Simulation summary

compound; space group; system; functional; remark; result; lab value
In2Al2AsSb3; R3m; -; MACE-MPA-0 (machine-learned potential); -; "Voigt–Reuss–Hill shear modulus 20.39 GPa; modulus of elasticity (Hill average) 53.19 GPa; C11 75.31 GPa; C12 29.64 GPa; C13 26.98 GPa; C33 90.59 GPa"; -
Y3AlN4; R3m; -; DFT (r2SCAN); -; ΔHf -1.47 eV atom⁻¹; -
Li6YLuP4; C2/m; -; DFT-PBEsol; -; K0 66 GPa; -
ScNiSi; P-62m; -; DFT-PBEsol; -; resistivity ρ at 300 K 25.7 uOhm cm; -
Ti2WSi6; C222; -; DFT-PBEsol; -; near-Fermi-level density of states (DOS, window half-width ≈ 0.2 eV) 0.278 states/eV per atom; -
BaLaSc2O6; Fm-3m; -; SevenNet-l3i5 (machine-learned potential); -; lowest zone-center optical phonon frequency (negative if imaginary) -223.0 1/cm; -
Na2InNbO4; I-42m; -; DFT-PBEsol; -; electron band mass 0.60 m₀; -
CaYPt2; P4/mmm; +1.5% uniaxial strain along [001]; DFT-PBEsol; -; "near-Fermi-level density of states (DOS, window half-width ≈ 0.2 eV) 0.437 states/eV per atom; E_strain 1.348 meV/atom; uniaxial normal stress (compression negative) 1.350 GPa"; -
W2Nb; Cmcm; -; PBEsol+DMFT; -; "highest long-lived on-site d-electron moment in the paramagnetic (PM) phase 0.040 μB; highest instantaneous on-site magnetic moment of the d electrons 1.704 μB; ratio of the quasiparticle effective mass to the band mass 1.026"; -
NbVIr2; P4/mmm; -; PET-OMat-S (machine-learned potential); -; "C44 136.8 GPa; ν (Hill average) 0.294; aggregate compressional wave velocity VP 5.349 km s⁻¹; transverse sound velocity vt of the polycrystalline aggregate 2.890 km s⁻¹; Debye temperature from elastic constants 389.2 K"; -
Cd4ZnSeTe4; I-4m2; -; DFT (LDA); -; volume per atom 30.7 Å³ per atom; -
Ba2Bi2O2S3; C2/m; (100) biaxial strain, ε = -2.25%; DFT-PBEsol; -; "lowest zone-center optical phonon frequency (negative if imaginary) 52.10 1/cm; mean high-frequency relative permittivity 8.064; directionally averaged long-wavelength refractive index 2.840"; -
Mg2Ga2S3Te2; P-3m1; using the Mg2Al2S3Te2 cell parameters; HSE06+D3; -; calculated lowest direct band-gap energy E_dir 2.932 eV; -
CuTaO3; R-3c; -; hybrid DFT (HSE06); without LO-TO splitting; highest-frequency Γ mode without LO–TO splitting 893 1/cm; -
TaHfSi2P2; P4mm; using the TaNbSi2P2 cell parameters; DFT-PBEsol; -; "near-Fermi-level density of states (DOS, window half-width ≈ 0.2 eV) 0.202 states/eV per atom; polarization-averaged intraband plasma energy 4.112 eV; ħω_p,ab 4.747 eV; free-carrier plasma energy in the c direction 2.376 eV; directionally averaged resistivity–mean free path product 20.59 10⁻¹⁶ Ω m²; bulk resistivity × MFP, basal plane 15.93 10⁻¹⁶ Ω m²"; -
Y2Se3; P21/m; using the Bi2Se3 cell parameters; HISS; -; calculated lowest direct band-gap energy E_dir 2.615 eV; -
Na2TlInBr4; P2/m; uniaxial strain ∥ [100]: +3%; DFT (LDA); -; "E_strain 1.154 meV/atom; uniaxial normal stress (compression negative) 0.482 GPa"; -
MoPt2-type VNi2; -; (001) biaxial strain, ε = -1.6%; DFT (r2SCAN); -; volume per atom 10.9 Å³ per atom; unstrained VNi2 (Immm): volume = 11.57 Å³/atom (diffraction)
KIn4; I4/mmm; -; DFT-PBEsol; -; volume per atom 29.3 Å³ per atom; -
Cd2SnS2Te; P3m1; -; DFT-PBEsol; -; electron band mass 0.22 m₀; -
Rb4Se3S; P3m1; -; DFT-PBEsol; -; Debye temperature from elastic constants 152.4 K; -
KAgN2S6; R3m; -; PET-OMat-S (machine-learned potential); -; highest zone-center phonon frequency of the computed cell 805.0 1/cm; -
Ti3S3Se2Te; P3m1; on the lattice of Mo3S3Se2Te; rVV10; -; near-Fermi-level density of states (DOS, window half-width ≈ 0.2 eV) 0.736 states/eV per atom; -
TaPd2; Immm; -; PET-OMat-S (machine-learned potential); without LO-TO splitting; highest-frequency Γ mode without LO–TO splitting 198 1/cm; -